[PET-MAD-S 1.6+D3(BJ) (machine-learned potential)] InAgP2SeS5 (P1): cell volume per atom = 22.0 A^3/atom
[r²SCAN] Cu2NiIr (C2/m): cell volume per atom = 12.0 A^3/atom
[PBEsol] Mg2Hf2Pt4SbAs3 (C2), -2.4% biaxial strain in the (001) plane: cell volume per atom = 19.0 A^3/atom
[PET-OMat-S+D3(BJ) (machine-learned potential)] C6H2Br2N2O (P212121), pressure: 4 GPa: cell volume per atom = 11.7 A^3/atom [experiment: C6H2Br2N2O (P212121) at ambient pressure: volume = 13.87 Å³/atom (200 K, diffraction)]
[r²SCAN] Ta2TiWCo8 (P-4m2), at 8 GPa: cell volume per atom = 12.2 A^3/atom
[vdW-DF-cx] 1T-MnTe2: cell volume per atom = 25.4 A^3/atom [experiment: MnTe2 (Pa-3): volume = 27.89 Å³/atom (diffraction)]
[MACE-MPA-0 (machine-learned potential)] Ti2SeS (P-3m1): cell volume per atom = 16.0 A^3/atom
[MACE-MPA-0 (machine-learned potential)] Y3Ni4Ge4 (Immm): cell volume per atom = 17.1 A^3/atom
[CHGNet 0.3.0+D3(BJ) (machine-learned potential)] SnTi2Hf2S10 (C2/m), pressure: 6 GPa: cell volume per atom = 18.3 A^3/atom
[CHGNet 0.3.0 (machine-learned potential)] AlFe4VSi2 (R3m), uniaxial strain ∥ [0001]: -1.6%: cell volume per atom = 11.0 A^3/atom
[SevenNet-l3i5 (machine-learned potential)] Pt3O4 (Pm-3n), uniaxial strain ∥ [001]: -1.5%: cell volume per atom = 13.0 A^3/atom
[PBEsol] CoOsV6 (Pm-3): cell volume per atom = 12.7 A^3/atom